crystal, symmetry, system, functional, V/N [Å3/atom], lab value
TiCoGe, "P-62m, #189", under biaxial strain of +2.4% in the (11-20) plane, PBE, 14, -
KScPb2O6, "Amm2, #38", pressurized to 10 GPa, PBE, 14, -
SnAl2, Immm, -0.8% biaxial strain in the (010) plane, PET-OMAD-S (machine-learned potential), 20, -
AuHgSn8, "C222, #21", -, PBE, 27, -
Sr3Nb2S7, "C2/m, #12", pressurized to 0.5 GPa, PBEsol, 23, -
SrAl2TiO6, Imm2, -3% biaxial strain in the (010) plane, MACE-MPA-0 (machine-learned potential), 10, -
ordered AlAs0.5Sb0.5, "R3m, #160", -, r2SCAN, 26, -
silica, "P6222, #180", under biaxial strain of -1.5% in the (10-10) plane, Vashishta (force field), 13, unstrained SiO2 (P6222): volume = 13.23 Å³/atom (diffraction)
NbBi2O6, "Pbca, #61", pressurized to 5 GPa, PBEsol, 13, "NbBi2O6 (Pbca) at ambient pressure: volume = 13.63 Å³/atom (295 K, diffraction)"
CdB4Si, "Pmmm, #47", -, PET-MAD-S 1.6 (machine-learned potential), 10, -
Au2BiSbS4, "Cc, #9", -, PBE, 34, -
PbZnTe2, "R-3m, #166", pressurized to 1 GPa, PBEsol, 27, -